Task: estimate the optB86b-vdW result for a sheet of MoSeTe (space group R3m) (1 layer) (remark: doubtful).
Answer: electron affinity 4.4 eV

Q: What does DFT (PBE) give for a CdMnTe2(11-20) slab (space group #156) (9.0 Å thick layer) (remark: not the ground state)?
A: The ionization potential is 4.8 eV.

Task: estimate the MACE-MPA-0 (machine-learned potential) result for Cu2NiSn (space group #63).
Answer: bulk modulus 123 GPa

Task: estimate the PET-OMat-S (machine-learned potential) result for the (110) surface of VTaC2 (space group P4/mmm) (6.5 Å film).
Answer: surface energy 1.2 J/m2

Task: estimate the PBE+D3(BJ) result for neutral nitrogen in an interstitial position (N_i) in NbS2 (space group #194) (Nb-rich environment, 24 atoms per supercell).
Answer: formation energy 1.3 eV

Q: What does DFT (PBE) give for an Au3AgIn(11-20) slab (space group #156) (9.2 Å thick layer)?
A: The work function is 4.6 eV.

Task: estimate the DFT (PBE) result for a NbRu2Al(110) slab (space group #123) (6.6 Å thick layer).
Answer: work function 4.6 eV

Task: estimate the optB88-vdW result for PtAu (space group P4/mmm).
Answer: bulk modulus 191 GPa

Task: estimate the DFT (PBEsol) result for FeNiSi2 (space group #31).
Answer: volume 11 Å³/atom

Q: What does HSE06@PBE give for the (100) surface of MgSiO3 (space group C2/m) (12.3 Å film)?
A: The electron affinity is 2.6 eV.

Task: estimate the DFT (PBEsol) result for WP2 (space group C2/m).
Answer: lattice constant a 8.457 Å, lattice constant b 3.148 Å, lattice constant c 7.446 Å, density 9.437 g/cm³, mean distance to the nearest neighbour 2.378 Å and β of the conventional cell 119.2 °
As measured, it has a = 8.49, b = 3.162, c = 7.456 Å (alpha, monoclinic OsGe2-type, single crystal, single-crystal X-ray diffraction, on the paper's own axes) and a density of 9.3 g/cm³ (α).

Task: estimate the revTPSS result for Na2ZrMoO6 (space group R3).
Answer: calculated band gap 2.1 eV